Computed values

compound & symmetry & functional & remark & result & lab value \\
\hline
tetragonal BaSrTiSnO₆ & I4̄, no. 82 & DFT (PBEsol) & - & mean clamped-ion dielectric constant 5.151; zero-frequency electronic refractive index (directional average) 2.269; extraordinary minus ordinary refractive index 0.007 & - \\
orthorhombic TiGe₂O₆ & C222, no. 21 & DFT (PBEsol) & - & mean clamped-ion dielectric constant 2.958; zero-frequency electronic refractive index (directional average) 1.720 & - \\
La2ScAlO6 & R-3 & DFT (PBEsol) & - & mean clamped-ion dielectric constant 4.974 & - \\
rhombohedral GaSc₂InO₆ & R3, no. 146 & DFT (PBEsol) & - & mean clamped-ion dielectric constant 4.743; zero-frequency electronic refractive index (directional average) 2.178; extraordinary minus ordinary refractive index -0.059 & - \\
tetragonal HfZrO₄ & P4̄m2, no. 115 & DFT (PBE) & - & mean clamped-ion dielectric constant 5.256; zero-frequency electronic refractive index (directional average) 2.293; extraordinary minus ordinary refractive index -0.138 & - \\
tetragonal CaMgF₄ & P4/mmm, no. 123 & DFT-LDA & - & mean clamped-ion dielectric constant 2.259; zero-frequency electronic refractive index (directional average) 1.503; extraordinary minus ordinary refractive index 0.007 & - \\
vacancy-ordered double perovskite Rb₂SnBr₆ & - & DFT (PBEsol) & doubtful & mean clamped-ion dielectric constant 3.646; zero-frequency electronic refractive index (directional average) 1.909 & - \\
MgCdSi2As4 & I-4 & DFT (PBEsol) & doubtful & mean clamped-ion dielectric constant 11.79; zero-frequency electronic refractive index (directional average) 3.434 & - \\
calcite-type InBO₃ & - & DFT (PBE) & - & mean clamped-ion dielectric constant 3.688; zero-frequency electronic refractive index (directional average) 1.921; extraordinary minus ordinary refractive index -0.140 & refractive index 1.8488 (in the basal plane, minimum-deviation prism) \\
cubic Sr₄Se₃S & Pm3̄m, no. 221 & DFT-LDA & - & mean clamped-ion dielectric constant 5.429; zero-frequency electronic refractive index (directional average) 2.330; extraordinary minus ordinary refractive index 0.000 & - \\
cubic CsRbCd₂Br₆ & Fm3̄m, no. 225 & DFT (PBEsol) & doubtful & mean clamped-ion dielectric constant 4.418; zero-frequency electronic refractive index (directional average) 2.102 & - \\
anatase HfO₂ & - & DFT (PBEsol) & - & mean clamped-ion dielectric constant 4.140; zero-frequency electronic refractive index (directional average) 2.035; extraordinary minus ordinary refractive index -0.025 & HfO2 (phase not stated): electronic permittivity 4 (from refractive index squared), refractive index 1.95 (infrared) \\
rhombohedral Li₉P₂N & R3̄m, no. 166 & DFT (PBEsol) & - & mean clamped-ion dielectric constant 5.705; zero-frequency electronic refractive index (directional average) 2.389 & - \\
cubic ScF₃ & - & DFT (PBEsol) & - & mean clamped-ion dielectric constant 2.254; zero-frequency electronic refractive index (directional average) 1.501; extraordinary minus ordinary refractive index 0.000 & refractive index 1.401 (at 589 nm) \\
rock-salt NaF & - & DFT (PBEsol) & - & mean clamped-ion dielectric constant 1.884; zero-frequency electronic refractive index (directional average) 1.373; extraordinary minus ordinary refractive index 0.000 & electronic permittivity 1.74, refractive index 1.325 (NaCl structure, at 589 nm, 298 K) \\
rhombohedral Si₅GeN₈ & R3̄m, no. 166 & DFT (PBE) & - & mean clamped-ion dielectric constant 5.558 & - \\